Computed values

orthorhombic AlH2NiO4 (space group Pmc2_1) by r2SCAN+U → volume 8 Å³/atom
rutile O2Sn (space group P4_2/mnm) by HSE06 → volume 12 Å³/atom; vs lab value: volume 11.91 Å³/atom (diffraction)
MgNi5As4 (space group C2) by r2SCAN+rVV10 → volume 14 Å³/atom
Bi2IrTe5 (space group P-1) by r2SCAN+rVV10 → volume 33 Å³/atom